Formula  Space group  Case  Method  Result  measured
tetragonal Fe1 O6 Os1 Pb2  I4mm  -  HSE06  enthalpy of formation -1.18 eV/atom  -
monoclinic Au1 Bi1 S2  C2/m  temperature: 300  Boltzmann equation in PET-MAD, on a structure that the potential relaxed and DFT didn't  directionally averaged lattice contribution to the thermal conductivity at 300 K (MLFF + BTE) 0.71 W/m-K; lattice thermal conductivity along the most conductive direction at 300 K from the Boltzmann transport equation with a machine-learned potential 1.04 W/m-K; lattice thermal conductivity along the least conductive direction at 300 K (BTE, machine-learned potential) 0.27 W/m-K; anisotropy factor κ_lat(max)/κ_lat(min) at T = 300 K from the BTE with MLIP force constants 3.88; mean lattice contribution to the thermal conductivity at 300 K with all elements monoisotopic (Boltzmann equation, machine-learnt potential) 0.71 W/m-K; average phonon linewidth as a percentage of frequency at 300 K from a BTE calculation with a machine learning potential (MLP) 5.40 %  -
Ru2Si  I4/mmm  spin-orbit: if heavy  phonons alone in r2SCAN, at 300 K  phonon-limited electrical resistivity at 300 K 25.93 μΩ cm; conduction-electron mean free path at 300 K calculated with r2SCAN plus any correction for spin-orbit interaction 3.1 nm  -
triclinic Cu3 In6 Si1 Te13 Tl1  P1  -  r2SCAN+rVV10  largest eigenvalue of κ_lat (r2SCAN, phonon BTE, T = 300 K) 0.41 W/m-K  -
cubic Hf1 S8 Sn6  Fm-3m  -  r²SCAN  magnetization M 0.00 μB per atom  -
rhombohedral Ba1 O3 Th1  R3c  -  HSE06  mean atomic volume 18.3 Å³ per atom  Ba1 O3 Th1 (Pm-3m): volume = 17.98 Å³/atom (diffraction)
Ag2PdO3  R32  temperature: 300  r²SCAN  κ_L,c(300 K) from DFT (r2SCAN) + phonon BTE 2.00 W/m-K  -
orthorhombic As1 Cu1 Se2  Pnma  -  r2SCAN+rVV10  magnetization M 0.00 μB per atom  -
hexagonal Ni1 Sn1 Th1  P6_3mc  -  r²SCAN  Debye sound velocity 2.56 km s⁻¹; maximum sound velocity over all directions 4.38 km s⁻¹; speed of the slowest acoustic mode in its slowest direction 1.97 km s⁻¹; Z_ac (polycrystalline) 40.7 MRayl; κ_min (Cahill, 300 K) 0.57 W/m-K  -
orthorhombic B1 Re1 Ta1  Ima2  (0 3 1)-oriented surface  r²SCAN  specific surface energy 3.23 J/m²  -
Tb2Al  Pnma  -  r²SCAN  shear elastic modulus 30 GPa; elastic modulus 77 GPa  -
zinc-blende GaAs  -  -  HSE06  theoretical direct band gap 1.36 eV  band gap = 1.42 eV (cubic, direct)
hexagonal ordered Hf2Te0.5S0.5  P6_3/mmc  -  r²SCAN  magnetization M 0.00 μB per atom  -
hexagonal In1 O1 Ti2  P6_3/mmc  -  r2SCAN+rVV10  shear elastic modulus 71 GPa; elastic modulus 184 GPa  -
cubic Cd3 Li1  Pm-3m  -  r²SCAN  bandwidth of hyperbolic dispersion 0.00 eV; chroma 3; CIE 1976 lightness (L*) 93; a* (CIE 1976 L*a*b*) 3; b* -2; lowest plasma energy ħω_p over all polarisations 8.47 eV  -
orthorhombic O5 Si1 V2  Fddd  -  r²SCAN  mean atomic volume 11.2 Å³ per atom  -